Calculated properties

At the PBE, Reuss's bound, as under hydrostatic pressure level, K₂Mg(CO₃)₂ (R3̄m) shows a bulk modulus of 41 GPa. Experimentally, K2Mg(CO3)2 (R-3m) has a bulk modulus of 57 GPa (single crystal, synchrotron single-crystal XRD in a diamond-anvil cell).

According to PBE0, LiSrAlF6 (P-31c) has a bulk modulus of 63 GPa.

According to LDA, Reuss's bound, as under hydrostatic pressure, dwornikite (NiSO₄·H₂O) has a bulk modulus of 76 GPa. As measured, it has a bulk modulus of 60 GPa (monoclinic kieserite type (alpha), high-pressure crystallography).

According to PBEsol, orthorhombic KCN (Pmmn) has a bulk modulus of 17 GPa. In experiments on KCN (cubic, Fm-3m), the bulk modulus is 14.3 GPa (single crystal, 298 K, derived from single-crystal elastic constants).

At the BEEF-vdW level, wurtzite CdS (P6₃mc) shows a bulk modulus of 50 GPa. Experiment gives it a bulk modulus of 59 GPa.

According to revPBE, chalcopyrite AgGaS2 (I-42d) has a bulk modulus of 54 GPa. Experimentally, AgGaS2 (I-42d) has a bulk modulus of 60 GPa (give or take 8, by high-pressure x-ray diffraction).

At the vdW-DF2, Reuss's bound, as under hydrostatic pressure level, α-SnSe (Pnma) shows a bulk modulus of 16 GPa. In the lab, SnSe (Pnma) shows a bulk modulus of 31.1 GPa (alpha-SnSe, GeS type, orthorhombic Pnma, synchrotron powder XRD in DAC).

According to r2SCAN+D3, delta′-LiAl₃ has a bulk modulus of 73 GPa.

At the vdW-DF3-opt2 level, perovskite KZnF₃ (Pm3̄m) shows a bulk modulus of 79 GPa. Experiment gives it a bulk modulus of 79.97 GPa (perovskite, 295 K, adiabatic, ultrasonic pulse).

According to PBE+D3, Ca3Al2Si3O12 (Ia-3d) has a bulk modulus of 160 GPa. When it is measured, the bulk modulus is 172 GPa (grossular, 298 K).

At the r2SCAN+D4 level, cubic Laves phase YAl₂ shows a bulk modulus of 87 GPa. Experiment gives it a bulk modulus of 80 GPa.

According to optB86b-vdW, CsCl-type LaAg has a bulk modulus of 56 GPa. When it is measured, the bulk modulus is 48.9 GPa (270 K, from measured elastic constants).

According to r2SCANh, Reuss's bound, as under hydrostatic pressure, CuSe₃Br (Pmna) has a bulk modulus of 16 GPa.

At the r2SCAN+rVV10 level, Ni31Si12 (P321) shows a bulk modulus of 230 GPa.

At the vdW-DF-cx level, cyanospinel K₂Cd(CN)₄ shows a bulk modulus of 15 GPa.

At the vdW-DF2 level, A15 V₃Ge shows a bulk modulus of 160 GPa. When V3Ge (Pm-3n) is measured, the bulk modulus is 168 GPa.

At the HSEsol level, α-Al₂O₃ shows a bulk modulus of 266 GPa. When it is measured, the bulk modulus is 254 GPa (corundum (α), 300 K, ruby, 0.05 mol% Cr3+, to 9 GPa).

At the HSE06+D3 level, Ti₂AlN (P6₃/mmc) shows a bulk modulus of 194 GPa. As measured, it has a bulk modulus of 169 GPa (powder, synchrotron X-ray diffraction in a diamond anvil cell to about 50 GPa).

According to HSE06+D3, arcanite (K₂SO₄) has a bulk modulus of 37 GPa.

According to BLYP, hexagonal WC (P-6m2) has a bulk modulus of 350 GPa. Experiment gives it a bulk modulus of 384 GPa (WC-type (Bh), given as compressive modulus).

According to PBE+U, NbFeSb (F-43m) has a bulk modulus of 168 GPa.

According to HSE06+D3, 3C-SiC (F4̄3m) has a bulk modulus of 242 GPa. Measurements on it find a bulk modulus of 224 GPa (β (cubic)).

At the r2SCAN level, FeGe(OH)6 (P1) shows a bulk modulus of 87 GPa. In experiments on FeGe(OH)6 (tetragonal stottite, P42/n), the bulk modulus is 78.4 GPa (single crystal, 300 K, high-pressure single-crystal X-ray diffraction).

At the r2SCAN+rVV10 level, Ti₂GaN (P6₃/mmc) shows a bulk modulus of 176 GPa. Measurements on it find a bulk modulus of 189 GPa (powder, synchrotron XRD in a diamond anvil cell to 50 GPa).